Calculated properties

1. Cr2SiMoC4 (No. 156): r2SCAN+SOC net magnetic moment μ 0.54 μ_B/atom
2. TiFe2Co2Au (Imm2), -1% biaxial strain in the (001) plane: DFT (r2SCAN) (remark: doubtful) net magnetic moment μ 1.20 μ_B/atom
3. CaMn2P2 (No. 164), ε_[0001] = -0.75%, uniaxial: hybrid DFT (HSE06) net magnetic moment μ 2.00 μ_B/atom
4. FePt2Cd (No. 123): DFT (r2SCAN) net magnetic moment μ 0.98 μ_B/atom
5. VMn2Ga (No. 139): DFT (PBEsol) (remark: doubtful) net magnetic moment μ 0.48 μ_B/atom [lab value: VMn2Ga (Fm-3m): saturation moment per atom 0.45 μB (polycrystal, 5 K, SQUID VSM magnetisation)]
6. TiCd2 (P6/mmm): MS2 net magnetic moment μ 0.27 μ_B/atom
7. Hg4MnSe2Te3 (No. 44): DFT (r2SCAN) (remark: not the ground state) net magnetic moment μ 0.50 μ_B/atom
8. KCoO2 (P4/nmm), +2% biaxial strain in the (001) plane, other dimensions held: LDA+U (remark: not the ground state) net magnetic moment μ 1.00 μ_B/atom
9. MnFe2Al3 (No. 123): WC net magnetic moment μ 0.52 μ_B/atom
10. GdLuCo2Si2 (No. 74): DFT (r2SCAN) net magnetic moment μ 1.28 μ_B/atom
11. L10 MnNi: DFT (PBEsol) net magnetic moment μ 2.15 μ_B/atom
12. BaMnGe (No. 129), biaxially strained by -3% in the (100) plane, cell otherwise fixed: DFT (LDA) net magnetic moment μ 1.02 μ_B/atom